DFT results

formula  symmetry  system  observed  functional  remark  formation enthalpy [eV/atom]
Ga2AsBr  No. 31  -  -  LDA  -  -0.3
Ta2NbP3  No. 189  -  -  r²SCAN  -  -1.0
W2MoTe3SSe2  -  2D slab  -  PET-MAD-S 1.6+D3(BJ) (machine-learned potential)  -  -0.3
gamma-silicon nitride  No. 227  -  formation enthalpy = -776 kJ/mol (powder, oxide melt drop solution calorimetry)  PET-OMAD-S (machine-learned potential)  -  -1.2
ordered SrHf0.5Ti0.5O3  No. 225  -  -  GGA-PBE  -  -3.2
Na2InAgH4O4  No. 121  -  -  PBE+D3(BJ)  doubtful: it includes the strain energy of another functional's geometry  -1.0
CdHgPCl  R3m  -  -  PET-MAD-S 1.6+D3(BJ) (machine-learned potential)  -  -0.4
Ag2PdSn  No. 59  -  -  GGA-PBE  doubtful: it includes the strain energy of another functional's geometry  -0.1